Computed values

KTlTeCl6 (I-4m2)
functional: PET-OMat-S (machine-learned potential)
volume: 31 Å3/atom

alpha-MoSi2, [001] axis strained uniaxially by +2.4%
functional: TPSS
volume: 14 Å3/atom
lab value: unstrained MoSi2 (I4/mmm): volume 13.42 Å³/atom (diffraction)

orthorhombic perovskite RbNbO3
functional: LDA
volume: 13 Å3/atom
lab value: volume 13.63 Å³/atom (300 K, diffraction)

β-Si3N4, [0001] axis strained uniaxially by -0.8%
functional: PBE
volume: 11 Å3/atom
lab value: unstrained Si3N4 (P63/m): volume 10.39 Å³/atom (150 K, diffraction)